According to PBEsol, Ga2PSb (space group R3m) (on the lattice of Ga2AsSb) has a ⟨dNN⟩ of 2.473 angstrom and a mean bond length between the P site and its 4 nearest neighbours of 2.479 angstrom.
Measurements on unstrained TaIr3 (Pm-3m) find a density of 20.6 g/cm³ (approximate). At the r2SCAN level, L12 TaIr3 (space group Pm-3m) (+0.75% biaxial strain in the (001) plane) shows a crystallographic density Dx of 20.94 g/cm³, a ⟨dNN⟩ of 2.763 angstrom, a minimum first-shell distance around Ir of 2.763 angstrom, a maximum first-shell bond length around iridium of 2.782 angstrom and an out-of-plane strain ε⊥ for the (001) orientation of -0.619 %.
At the PET-OMAD-S (machine-learned potential) level, PbSiGeC (space group No. 160) shows an elastic constant C44 of 28.55 GPa, a Poisson's ratio (Voigt–Reuss–Hill average) of 0.284, a polycrystalline P-wave velocity of 4.410 km/s, a polycrystalline shear wave velocity of 2.424 km/s and a θD from the mean sound velocity of 297.9 K.
According to PET-OMat-S (machine-learned potential), Au5CuSn6 (space group No. 164) has an elastic constant C44 of 23.62 GPa, a Poisson's ratio (Voigt–Reuss–Hill average) of 0.359, a polycrystalline P-wave velocity of 3.073 km/s, a polycrystalline shear wave velocity of 1.443 km/s and a θD from the mean sound velocity of 169.8 K.
According to rev-vdW-DF2, ScGe2SbTe5 (space group P3m1) (+2% biaxial strain in the (0001) plane, other dimensions held) has a ⟨dNN⟩ of 2.960 angstrom, a minimum first-shell distance around Sc of 2.908 angstrom and a maximum first-shell bond length around scandium of 3.051 angstrom.
At the PBE+U level, CaSrTi2O6 (space group Pmm2) shows an average volume per atom of 12 A^3/atom.
According to PBEsol, KFeTe2 (space group C2/c) has a max. atomic spin moment ms of 2.939 μB.
At the r2SCAN level, LaSc5Al2O12 (space group No. 8) shows an average volume per atom of 12 A^3/atom.
Experiment gives GaNbO4 (C2) a volume of 12.59 Å³/atom (diffraction). At the LDA level, GaNbO4 (space group No. 115) shows an average volume per atom of 10 A^3/atom.
According to PBEsol, Sr3GaNbO7 (space group I4mm) (+2% biaxial strain in the (001) plane, other dimensions held) has a computed energy gap of 0.6 eV.
According to PET-MAD-S 1.6+D3(BJ) (machine-learned potential), Ga3Al2As2Sb3 (space group No. 44) has a θD from the mean sound velocity of 290.6 K.
According to SCAN, Pb2HfSnO6 (space group No. 225) has a computed energy gap of 3.0 eV.
As measured, unstrained MnTe (NiAs type, P63/mmc) has an ordered moment of 5 μB (for Mn). At the PBEsol level, rock salt MnTe (at the lattice parameters of CrTe) shows a density of states N(E) averaged over approximately EF ± 0.2 eV of 0.691 states/eV per atom, an average vF of 5.442 10⁵ m/s, a spin polarisation near the Fermi level of -29.99 % and a max. atomic spin moment ms of 4.017 μB.
Experiment gives Cu (Fm-3m) a bulk modulus of 137.3 GPa (fcc, 300 K, resonant ultrasound spectroscopy). At the SevenNet-l3i5 (machine-learned potential) level, fcc Cu shows a bulk modulus B0 of 155 GPa.
According to PBE, MnPdNi2 (space group No. 47) has a magnetization M of 0.0 μB/atom.
At the LAK level, V2SeTe (space group C2/m) (remark: doubtful: it includes the strain energy of another functional's geometry) shows an enthalpy of formation of -0.4 eV per atom.
According to optB88-vdW, Mn2ZnS3 (space group C2/m) (C2/m order) (remark: not the ground state) has a density of states N(E) averaged over approximately EF ± 0.4 eV of 0.581 states/eV per atom, a spin polarisation near the Fermi level of -30.22 % and a max. atomic spin moment ms of 3.962 μB.
At the LDA level, Mo2Se3Te (space group No. 156) (biaxially strained by -0.5% in the (0001) plane) shows a me* of 0.50 m_0.
As measured, CoFe (Pm-3m) has an ordered moment of 2.9 μB (for Fe). According to AM05, CoFe (space group No. 166) has a density of states N(E) averaged over approximately EF ± 0.2 eV of 1.154 states/eV per atom, an average vF of 2.866 10⁵ m/s, a spin polarisation near the Fermi level of -50.23 % and a max. atomic spin moment ms of 2.409 μB.
According to PET-MAD-S 1.6 (machine-learned potential), Sc4CdPb (space group No. 187) (+3% [1-100] uniaxial strain, lateral dimensions fixed) has a strain energy per atom of 7.080 meV/atom and a uniaxial stress σ (positive in tension) of 3.030 GPa.
According to PBEsol, In3As2Sb (space group I-4m2) has an average volume per atom of 30 A^3/atom.
In the lab, GaP (F-43m) shows a smallest direct gap of 2.78 eV (zincblende, 300 K). According to HSE06, zinc-blende GaP (space group F-43m) has a computed Eg^dir of 2.943 eV.
According to r2SCAN, RuNiSi4 (space group R-3m) has a density of states N(E) averaged over approximately EF ± 0.2 eV of 0.324 states/eV per atom.
Experiment gives unstrained H2SeO4 (P212121) a volume of 11.54 Å³/atom (diffraction). According to MACE-MPA-0+D3(BJ) (machine-learned potential), H2SeO4 (space group No. 19) (+1% strain applied along the [010] axis) has an average volume per atom of 12 A^3/atom.
According to PBEsol, Ca2TiSnO6 (space group No. 25) (remark: doubtful: it includes the strain energy of another functional's geometry) has an enthalpy of formation of -2.6 eV per atom.
According to PET-OMat-S (machine-learned potential), La3Co2 (space group R-3) has an elastic constant C11 of 38.78 GPa, an elastic constant C12 of 45.51 GPa, an elastic constant C13 of 38.17 GPa, an elastic constant C33 of 55.38 GPa and an elastic constant C44 of 10.80 GPa.
In experiments on Si0.75Ge0.25 (diamond-type random alloy, Fd-3m), the highest zone-centre phonon is 502 cm⁻¹ (film, 300 K, Raman scattering). At the PBEsol level, GeSi3 (space group No. 160) (biaxially strained by +1.5% in the (0001) plane) (remark: without LO-TO splitting) shows a maximum zone-center phonon frequency (no LO-TO splitting) of 475 cm-1.
According to optB88-vdW, Ti3GeO8 (space group No. 65) (biaxially strained by -1.2% in the (010) plane) has a computed energy gap of 1.5 eV.
According to LAK, Hf3TaTi2N6 (space group No. 12) (remark: doubtful: it includes the strain energy of another functional's geometry) has an enthalpy of formation of -1.6 eV per atom.
At the LDA level, LiBiZr2O6 (space group P4/mmm) shows a computed Eg^dir of 2.297 eV.
Experiment gives BiMnO3 (monoclinic distorted perovskite, C2/c) a highest zone-centre phonon of 635 cm⁻¹ (single crystal, 300 K, Raman). According to PBE, BiMnO3 (space group No. 146) (remark: not the ground state; without LO-TO splitting) has a maximum zone-center phonon frequency (no LO-TO splitting) of 557 cm-1.
At the r2SCAN level, Mg2Zn3O5 (space group No. 44) (biaxially strained by +1.5% in the (010) plane) shows a maximum first-shell bond length around magnesium of 1.978 angstrom and an out-of-plane strain ε⊥ for the (010) orientation of -1.281 %.